First-principles data

[HSE06 hybrid DFT] CaO: calculated min. direct gap = 5.73 eV; vs experimental value: smallest direct gap = 6.88 eV (NaCl structure, 2 K, at X)
[HSE06 hybrid DFT] orthorhombic YPS (Pnma, no. 62): calculated min. direct gap = 0.92 eV
[HSE06 hybrid DFT] monoclinic RbSnCl₃ (P2₁/m, no. 11): calculated min. direct gap = 3.85 eV
[HSE06 hybrid DFT] tetragonal NaAcO₂ (I4₁/amd, no. 141): calculated min. direct gap = 3.53 eV, density = 6.44 g/cm3
[HSE06 hybrid DFT] tetragonal BaS₂ (I4/mcm, no. 140): calculated min. direct gap = 2.70 eV
[HSE06 hybrid DFT] LuWN3 (Pna21): calculated min. direct gap = 2.22 eV, calculated band gap including spin-orbit coupling = 2.21 eV
[HSE06 hybrid DFT] olivine-type Ca₂SiSe₄: calculated min. direct gap = 3.46 eV
[HSE06 hybrid DFT] cubic LiTl₂ScCl₆ (Fm3̄m, no. 225): calculated min. direct gap = 5.28 eV
[HSE06 hybrid DFT] rhombohedral Hf₃N₄ (R3̄m, no. 166): calculated min. direct gap = 2.54 eV, calculated band gap including spin-orbit coupling = 1.98 eV; vs experimental value: Hf3N4 (I-43d): band gap = 1.8 eV (at an unstated temperature, by x-ray absorption and emission)
[HSE06 hybrid DFT] RbLiTlAsO4 (Cmc21): calculated min. direct gap = 4.94 eV, calculated band gap including spin-orbit coupling = 4.55 eV
[r2SCAN meta-GGA] Ruddlesden-Popper Ba₂ZrS₄: calculated min. direct gap = 1.08 eV
[HSE06 hybrid DFT] monoclinic HfO₂ (C2/m, no. 12): calculated min. direct gap = 6.90 eV; vs experimental value: HfO2 (monoclinic, P21/c): smallest direct gap = 5.61 eV (powder, 300 K, diffuse reflectance)
[r2SCAN meta-GGA] Li2MgSi (F-43m): calculated min. direct gap = 2.39 eV
[HSE06 hybrid DFT] tetragonal K₂PdCl₄ (P4/mmm, no. 123): calculated min. direct gap = 3.16 eV; vs experimental value: optical gap = 1.83 eV (single crystal, 8 K, optical absorption)
[HSE06+D3] tetragonal KInS₂ (I4/mcm, no. 140): calculated min. direct gap = 3.41 eV, density = 3.80 g/cm3, formation energy with respect to competing phases = -57 meV per atom
[HSE06 hybrid DFT] tetragonal YOBr (P4/nmm, no. 129): calculated min. direct gap = 5.61 eV
[HSE06 hybrid DFT] trigonal Pb₂SnTeSe₂ (P3̄m1, no. 164): calculated min. direct gap = 0.48 eV
[HSE06 hybrid DFT] trigonal Cs₂BaO₂ (P3̄m1, no. 164): calculated min. direct gap = 2.94 eV
[HSE06 hybrid DFT] orthorhombic ordered Hg₂AsBr₀.₅Cl₀.₅ (Pmma, no. 51): calculated min. direct gap = 1.15 eV
[HSE06+D3] chalcopyrite AgGaTe₂: calculated min. direct gap = 1.38 eV, density = 6.14 g/cm3, formation energy with respect to competing phases = -20 meV per atom; vs experimental value: band gap = 1.32 eV (chalcopyrite, 298 K, direct), density = 6.05 g/cm³ (chalcopyrite, X-ray)
[HSE06 hybrid DFT] NaAlBrCl3 (Cm): calculated min. direct gap = 6.12 eV
[HSE06 hybrid DFT] KNaTeS2 (Cmc21): calculated min. direct gap = 1.49 eV
[HSE06 hybrid DFT] LiClO2 (P42/ncm): calculated min. direct gap = 4.39 eV
[HSE06 hybrid DFT] monoclinic ordered Hf₀.₅Zr₀.₅Se₀.₅S₂.₅ (Pm, no. 6): calculated min. direct gap = 1.72 eV